Computed values

Calculations on ZrTi3O8 (Cmmm) with PBEsol0 yield a calculated band gap of 4.08 eV.
With DFT (r2SCAN), we obtain for In₅GaN₆ (P3m1) (-2% uniaxial strain along [11-20]) (remark: doubtful: the gap is so narrow that the bands may be crossed or inverted) a calculated band gap of 0.11 eV.
With SCAN, we obtain for ZrMoN2 (P63/mmc) (at 4 GPa) a calculated band gap of 0.00 eV.
Calculations on YZnIn (Imma) (+3% uniaxial strain along [010]) with DFT (r2SCAN) yield a calculated band gap of 0.00 eV.
When ZrSiO4 (I41/amd) is measured, the band gap is 7.1 eV (estimate from synchrotron-excited luminescence spectra). With HSE06@PBE, we obtain for ZrSiO4 (P-3m1) a calculated band gap of 5.54 eV.
Calculations on TiTa₅Ru₆ (P2/m) (at 12 GPa) with DFT (r2SCAN) yield a calculated band gap of 0.00 eV.
Calculations on ScGe₂SbTe₅ (P3m1) (-2.4% biaxial strain in the (0001) plane) with B3LYP (remark: doubtful: the step to a band edge, which was taken from another method's bands, may not hold here) yield a calculated band gap of 1.13 eV.
Calculations on a two-dimensional structure of SnO₂ with HSE03 yield a calculated band gap of 3.84 eV.
With DFT (PBEsol), we obtain for HgSiSb₂ (P4/mmm) a calculated band gap of 0.00 eV.
With r2SCAN+rVV10, we obtain for P₂OSe₂ (P4/nmm) a calculated band gap of 0.00 eV.
With DFT (PBEsol), we obtain for Pd2PtCo3O6 (C2/m) a calculated band gap of 0.00 eV.
Calculations on TaIrO4 (P21/c) with LAK yield a calculated band gap of 0.78 eV.
In the lab, HgCl (I4/mmm) shows a band gap of 3.5 eV. Calculations on calomel (HgCl) with HSE06@PBE yield a calculated band gap of 3.26 eV.
With HSE06@PBE, we obtain for ordered MgSn₀.₅Si₀.₅O₃ (Cc) (on the lattice of Mg2GeSiO6) a calculated band gap of 4.21 eV.
Calculations on BaEuV₂O₆ (P4/mmm) with DFT (PBEsol) yield a calculated band gap of 0.00 eV.
Calculations on TiSi₂C₃ (P3m1) (-1.5% biaxial strain in the (0001) plane) with hybrid DFT (HSE06) yield a calculated band gap of 1.75 eV.
With PW91, we obtain for Cu4BiAs3S4 (Pm) a calculated band gap of 0.00 eV.
With r2SCAN+rVV10, we obtain for Ru₃Ir (Imm2) (+1.6% biaxial strain in the (100) plane, other dimensions held) a calculated band gap of 0.00 eV.
Calculations on Sr₂OI₂ (Ibam) (+1% biaxial strain in the (100) plane) with HSE06@PBE (remark: doubtful: the step to a band edge, which was taken from another method's bands, may not hold here) yield a calculated band gap of 4.31 eV.
Calculations on Ta2Nb3N5 (Cm) with DFT (PBE) yield a calculated band gap of 0.00 eV.
Calculations on AuCoAs (P-62m) (at 5 GPa) with DFT (PBEsol) yield a calculated band gap of 0.00 eV.
With hybrid DFT (HSE06), we obtain for Rb₂PbCdI₆ (P4/mmm) a calculated band gap of 0.87 eV.
Calculations on In₃P₂Sb (I-4m2) (on the lattice of In3As2Sb) with DFT (PBE) yield a calculated band gap of 0.00 eV.
With HSE06@PBE, we obtain for InAlO₃ (Imma) (-2% biaxial strain in the (010) plane) a calculated band gap of 3.36 eV.